| crystal | symmetry | case | method | atomic volume [Å³ per atom] | measured |
|---|---|---|---|---|---|
| O$_{6}$Si$_{2}$Sn | C222 | uniaxial strain ε = +1% along [010] | DFT-PBE | 17 | - |
| Hf$_{3}$N$_{2}$Zr | Amm2 | under 15 GPa | DFT (LDA) | 14 | - |
| AgBr$_{2}$Cu | R$\bar{3}$m | - | GFN1-xTB (tight binding) | 22 | - |
| LuPtTaZn | P4mm | - | DFT-PBEsol | 18 | - |
| Mo3Ni | Pm-3m | - | DFT-PBEsol | 14 | - |
| CsCl-type CoFe | - | under 6 GPa | DFT (LDA) | 10 | CoFe (Pm-3m) at ambient pressure: volume 11.66 Å³/atom (diffraction) |
| Co2PdSi6 | I4/mmm | - | SevenNet-0 (machine-learned potential) | 14 | - |
| Zn3PSb | Pmm2 | -1.2% biaxial strain in the (001) plane | MACE-MPA-0 (machine-learned potential) | 22 | - |
| cubic indium nitride | - | - | DFT-PBEsol | 16 | InN (P63mc): volume 15.39 Å³/atom (diffraction) |
| BiCa$_{2}$O$_{6}$Ta | P4/mmm | - | DFT-PBE | 15 | - |
| CuF$_{3}$Li$_{2}$ | Immm | under 4.5 GPa | PBE+D4 | 9 | - |
| C$_{4}$SiSn$_{3}$ | P$\bar{4}$3m | P$\bar{4}$3m atomic arrangement | DFT-PBE | 15 | - |